Calculated properties

[r2SCAN] KNbO3 in Amm2, started as Pm (remark: doubtful: it includes the strain energy of another functional's geometry): energy relative to the Pm-3m structure = -14.31 meV/atom
[LDA (VWN)] cubic LiIn₃ in Pm-3m, #221: computed band gap = 0.0 eV
[rev-vdW-DF2] hexagonal TiReS₄ in P-6m2, #187, 2 GPa: density of states within about 0.2 eV of the Fermi level = 0.727 states/eV per atom, spin polarisation near the Fermi level = 17.96 %, largest spin moment on one atom = 0.180 μB
[PBE] MnZn3 in P4/mmm: density of states within about 0.4 eV of the Fermi level = 0.434 states/eV per atom, largest spin moment on one atom = 2.949 μB [experimental value: MnZn3 (α): ordered moment = 2.5 μB (for Mn, neutron diffraction)]
[LAK] tetragonal ordered Hf₀.₅Zr₀.₅GeO₄ in I-4, #82, (001) biaxial strain, ε = +3%: computed smallest direct gap = 4.321 eV
[PW91] fcc Fe in Fm-3m, #225 (remark: not the ground state): density of states within about 0.2 eV of the Fermi level = 1.479 states/eV per atom, mean Fermi velocity = 3.759 10⁵ m/s, spin polarisation near the Fermi level = 12.15 %, largest spin moment on one atom = 1.014 μB [experimental value: ordered moment = 0.7 μB (fcc, for Fe, metastable fcc phase)]
[SevenNet-l3i5 (machine-learned potential)] tetragonal Co₂ZrSi₂ in I4/mmm, #139, (110) biaxial strain, ε = -3%: volume = 13 Å³/atom
[GW (G₀W₀@PBE)] trigonal Ge₅Si in P3m1, #156, (0001) biaxial strain, ε = +1% (remark: doubtful: the step to a band edge, which was taken from another method's bands, may not hold here): computed band gap = 0.3 eV
[PBE] ordered ZrSSe₀.₅Te₀.₅, sheet, +3% in-plane biaxial strain: computed band gap = 0.4 eV
[PBE] tetragonal ordered RbCdCl₁.₅I₁.₅ in P-4m2, #115: volume = 37 Å³/atom
[PET-MAD-S 1.6 (machine-learned potential)] hexagonal Ti₅Ga₄ in P6₃/mcm, #193, (0001) biaxial strain, ε = -0.8%: volume = 16 Å³/atom [experimental value: unstrained Ti5Ga4 (P63/mcm): volume = 16.21 Å³/atom (diffraction)]
[LDA] bcc W: bulk modulus = 345 GPa [experimental value: bulk modulus = 323.2 GPa (298 K, isothermal)]
[SevenNet-l3i5+D3(BJ) (machine-learned potential)] triclinic HfPbSi₂N₄O₂ in P1, #1: formation energy = -1.2 eV/atom
[r2SCAN] rhombohedral ordered Ge₀.₁Si₀.₉ in R3m, #160: hole mass (harmonic mean over directions) = 0.207 m_e
[PBEsol] NaCl-type ScS (remark: without LO-TO splitting): highest zone-center phonon = 329 cm-1
[PBEsol] trigonal Ta₂AgCu₃ in P3m1, #156: density of states within about 0.2 eV of the Fermi level = 0.622 states/eV per atom
[PBE+D3(BJ)] trigonal TaSnS₂Se₂ in P3m1, #156: formation energy = -0.5 eV/atom
[PBE] cubic TiPt in Pm-3m, #221, lattice parameters set to TiFe values (remark: without LO-TO splitting): highest zone-center phonon = 263 cm-1
[PBE] trigonal YGaAl₂N₄ in P3m1, #156: lowest optical phonon at the zone centre (negative if imaginary) = 68.41 cm⁻¹, mean electronic relative permittivity = 5.955, long-wavelength refractive index (mean over directions) = 2.440
[PBE] tetragonal Ba₄PbTi₅O₁₅ in P4/mmm, #123, -1.5% axial strain along [110] at fixed cross-section: electron effective mass = 0.64 m_e
[vdW-DF-C09] rhombohedral CrPC in R-3m, #166, 3 GPa: density of states within about 0.2 eV of the Fermi level = 0.700 states/eV per atom
[r2SCAN] monoclinic TiZrVSi₆ in P2, #3: density of states within about 0.2 eV of the Fermi level = 0.326 states/eV per atom
[PBEsol] cubic ordered LuSb₀.₇₅P₀.₂₅ in Pm-3m, #221: volume = 25 Å³/atom
[CHGNet 0.3.0 (machine-learned potential)] PtNi in R-3m: volume = 13 Å³/atom